First-principles data

| compound | symmetry | system | method | remark | theoretical energy band gap [eV] | measured |
|---|---|---|---|---|---|---|
| BaSrHfTiO6 | F-43m, cubic | under biaxial strain of +2.4% in the (110) plane | GGA-PBE | - | 2.36 | - |
| B3InN2As2 | P3m1, trigonal | - | AM05 | - | 0.00 | - |
| MgAlPO5 | P21/c, monoclinic | sheared by +1.12% between the [010] and [001] axes | rev-vdW-DF2 | - | 4.94 | - |
| Ga2Al3Sb2As3 | Cm, monoclinic | - | HSE06@PBE | - | 1.08 | - |
| TiCoCuAl | Pmm2, orthorhombic | - | LDA | - | 0.00 | - |
| ordered RuGe0.5Si0.5 | Pmc21, orthorhombic | in the unit cell of Ni2GeSi | r²SCAN | - | 0.00 | unstrained RuGe0.5Si0.5 (alloy, P213): band gap 0.2 eV (electrical transport) |
| Na6SbBi | P-6m2 | +2% uniaxial strain along [0001] | PBE0 | - | 1.13 | - |
| ordered Mg0.5Zn0.5O | P3m1, trigonal | ordering with P3m1 symmetry, 17% of pairs unlike | HSE06@PBE | - | 3.12 | Mg0.5Zn0.5O (alloy): band gap 4.5 eV (film, metastable solid solution) |
| CaMgAsI | Pmm2 | - | MS2 | - | 1.44 | - |
| Sr3Hf2SnO9 | P-3m1, trigonal | - | GGA-PBEsol | - | 4.24 | - |
| SnMoS4 | P-6m2, hexagonal | under biaxial strain of -2% in the (0001) plane | PBE+D3(BJ) | doubtful: the gap is so narrow that the bands may be crossed or inverted | 0.14 | - |
| Al2InN3 | P-3m1 | - | AM05 | - | 2.42 | - |